Computed values

| crystal | symmetry | case | observed | functional | ionisation energy [eV] |
|---|---|---|---|---|---|
| BaSrLaBiO6 | P-1 | (001) surface, ending in O over BaSr, O and O, from the bulk band edges | - | HSE06 | 5.07 |
| ordered Mg0.25Hg0.5Cd0.25Se | No. 121 | (102) facet, MgHg2CdSe4 termination above MgHg2CdSe4, from the bulk band edges | - | r2SCAN+rVV10 | 5.89 |
| Ca3La2Si4 | No. 14 | (010) facet, CaLa termination above Si, from the bulk band edges | - | r2SCAN | 2.49 |
| TcP3 | No. 62 | (201) facet, P termination above P, P and P, from the bulk band edges | - | r2SCAN | 5.28 |
| RbVO(PO4) | P212121 | (010) surface, ending in O over P, 2 O and O, from the bulk band edges | - | r2SCAN+U | 7.44 |
| La2BiCuS5 | Pnma | (001) surface, ending in Cu over S, from the bulk band edges | - | HSE06 | 5.51 |
| AuAsO4 | No. 15 | (11-1) facet, O (out of AsO2) termination above AsO (out of AsO2) and O, from the bulk band edges | - | HSE06 | 8.93 |
| BaCa4Cu2N4 | No. 130 | (100) facet, half a plane of Ba termination above CaN, from the bulk band edges | - | r2SCAN | 1.93 |
| Fe5O8 | No. 12 | (111) facet, O termination above Fe2O2, O and Fe, from the bulk band edges | - | r2SCAN | 6.20 |
| C4H5LiO2 | No. 15 | (20-1) facet, H (out of H3CO) termination above HC, H, C, H2CO (out of H3CO) and LiC, from the bulk band edges | - | HSE06 | 6.91 |
| tetragonal perovskite strontium stannate | - | (001) facet, SrO termination above SnO2, from the bulk band edges | SrSnO3 (Pnma): ionisation energy = 8.024 eV (film, 11 nm, in situ UPS) | HSE06 | 5.17 |
| La3NiAlS7 | No. 173 | (11-20) facet, half a plane of S termination above half a plane of Ni2Al2S2, half a plane of S and La, from the bulk band edges | - | HSE06 | 6.22 |
| ordered Mg0.125Zn0.875O | No. 8 | (001) facet, MgZnO2 termination above Zn2O2, from the bulk band edges | - | r2SCAN | 5.62 |
| Y2MnS4 | No. 36 | (010) facet, S termination above S and Y, from the bulk band edges | - | r2SCAN | 5.96 |
| BaAu2GeSe4 | I222 | (011) surface, ending in half a plane of Ba over Se, from the bulk band edges | - | HSE06 | 3.82 |
| ZnAl2S4 | Fd-3m | (100) surface, ending in half a plane of Zn over 2 S, from the bulk band edges | - | HSE06 | 6.95 |